crystal, space group, system, experiment, method, result
iron disilicide, Cmce, under biaxial strain of -3% in the (100) plane, "unstrained FeSi2 (β, Cmce): smallest direct gap 0.84 eV (298 K, optical measurements)", HSE06, "calculated lowest direct bandgap 1.714 eV; energy difference ΔE with respect to the unstrained lattice 37.16 meV atom⁻¹; average in-plane normal stress (+ tensile, − compressive) -17.33 GPa"
F2 H4 Lu1 Sc1, I4/mmm, -, -, r²SCAN, calculated lowest direct bandgap 2.824 eV
alpha-CF4, C2/c, at 4 GPa, -, r²SCAN0, calculated lowest direct bandgap 14.01 eV
C3H6N10Se3, P1, under 2 GPa pressure, -, HSE06+D3(BJ), calculated lowest direct bandgap 1.000 eV
Cu2 In1 O4 Sc1, R-3m, -, -, CAM-B3LYP, calculated lowest direct bandgap 6.055 eV
Cu2 Ge1 S2 Se2 Zn1, Fmm2, -, "Cu2 Ge1 S2 Se2 Zn1 (alloy, I-4): band gap 1.69 eV (film, external quantum efficiency edge)", r²SCAN0, calculated lowest direct bandgap 2.181 eV
platinum tetrafluoride, I41md, +1.5% [110] uniaxial strain, -, DD-RSH-CAM, calculated lowest direct bandgap 5.432 eV
C3H5N5, P21/c, -, -, DD-RSH-CAM, calculated lowest direct bandgap 7.284 eV